Calculated properties

PBEsol predicts that In substituting for Si in LaNi2SnSi (I4mm) (1 in 5) (remark: doubtful: it includes the strain energy of another functional's geometry) has a substitution energy of 0.61 eV. LDA predicts that a Cu_Au center in beta-Ti3Au (1 out of 8) has a density of states within about 0.4 eV of the Fermi level of 1.174 states/eV per atom. r2SCAN gives the Hf2Al3(100) surface (Fdd2) (t_film = 4.7 Å) a density of states within about 0.2 eV of the Fermi level of 0.750 states/eV per atom. r2SCAN predicts that La2LuScO6 (Pm) (remark: doubtful: it includes the strain energy of another functional's geometry) has an energy of formation of -3.75 eV per atom. PBEsol gives the Fe3Co(010) surface (Cmmm) (t_film = 5.9 Å) a net moment of 2.40 μB per atom. LDA gives GeSi3 (P1) (remark: doubtful) a theoretical widest gap near the Fermi level of 0.519 eV and a theoretical gap between filled and empty levels of 0.519 eV. PBE+D3(BJ) predicts that a neutral H vacancy in rock-salt RbH (Fm-3m) (32-atom cell) has a theoretical widest gap near the Fermi level of 2.101 eV and a theoretical gap between filled and empty levels of 0.152 eV. Experimentally, undoped RbH (Fm-3m) has a band gap of 4.91 eV (powder, optical transmission). LDA gives a Vac_Si[0] center (site 1 of 4) in Sn2Si4C5Ge (P3m1) (supercell of 36 atoms) a density of states within about 0.4 eV of the Fermi level of 0.113 states/eV per atom. PBE gives PbSnO2 (R3m) a volume of 19.1 Å³ per atom. PET-OMat-S+D3(BJ) (machine-learned potential) predicts that Cd2Hg2SeTe3 (Cm) has a transverse speed of sound in a polycrystal of 1.308 km/s and an elastic Debye temperature of 136.3 K. PBEsol gives the (11-20) surface of CdAs2O6 (P-31m) (4.9 Å film) an ionization potential of 7.72 eV. PBEsol gives an O_i[0] center in NiAs-type SnCu (32-atom simulation cell, Cu-rich chemical potentials) a defect formation energy of -0.37 eV. RPBE predicts that Ti4CN (I-4m2) has a density of states within about 0.2 eV of the Fermi level of 0.517 states/eV per atom. PBEsol gives a Vac_Hf[0] center in baddeleyite-type HfO2 (supercell of 24 atoms) a net spin moment of the cell of 4 μB and a largest spin moment on one atom of 0.704 μB. SevenNet-0 (machine-learned potential) predicts that Fe3CoNi2 (C2/m) has a volume of 11.3 Å³ per atom. r2SCAN predicts that face-centered cubic Al has a volume of 15.9 Å³ per atom. In the lab, Al (Fm-3m) shows a volume of 16.60 Å³/atom (diffraction).